DFT results

Within PBEsol, ordered Ca₂ZnSb₀.₅As₀.₅Bi [Cm, #8] is found to have a volume of 26.6 Å³ per atom.
Within ωB97X, ordered K₀.₅Rb₁.₅PtH₂ [P4̄m2, #115] (under uniaxial strain of -2.4% in the [100] direction) is found to have a theoretical smallest direct gap of 6.861 eV.
HfPSe [Immm, #71] was studied in HISS, where its volume equals 18.7 Å³ per atom.
Within PBEsol, TiMn2Ga [Fm-3m] (+2.4% biaxial strain in the (001) plane, other dimensions held) (remark: doubtful; without LO-TO splitting) is found to have a highest zone-center phonon of 273 cm⁻¹.
Sc3GeSe2 [Immm] (-1.5% uniaxial strain along [100]) was studied in r2SCAN, where its density of states within about 0.2 eV of the Fermi level equals 0.327 states/eV per atom, its energy relative to the unstrained cell equals 1.837 meV/atom and its uniaxial stress, positive in tension equals -1.905 GPa.
Mo3In [P4/mmm] was studied in PBEsol, where its lowest optical phonon at the zone centre (negative if imaginary) equals 120.5 cm⁻¹.
Li2Ba2ZrS5 [C2/m] (-1% biaxial strain in the (001) plane) was studied in GW (G0W0 from r2SCAN), where its theoretical band gap equals 2.34 eV.
Within HSE06, B4N2PAs [P3m1] (at 6 GPa) is found to have a volume of 8.9 Å³ per atom.
Within r2SCAN+D3(BJ), Mg2HgZnTe3Se [Pm] (remark: doubtful) is found to have a mean electronic relative permittivity of 6.843 and a long-wavelength refractive index (mean over directions) of 2.616.
Within TASK, chalcopyrite MgSiP₂ (under uniaxial strain of -2% in the [110] direction) is found to have a theoretical smallest direct gap of 2.248 eV. In the lab, unstrained MgSiP2 (chalcopyrite, I-42d) shows a band gap of 2.34 eV (UV-vis-NIR transmittance).
Within r2SCAN, SnSrK₂Te₄ [I4̄2m, #121] (under uniaxial strain of -1.5% in the [100] direction) is found to have an energy relative to the unstrained cell of 0.765 meV/atom and a uniaxial stress, positive in tension of -0.449 GPa.
NbAlSrBaO₆ [F4̄3m, #216] was studied in PBEsol, where its formation energy equals -3.12 eV per atom.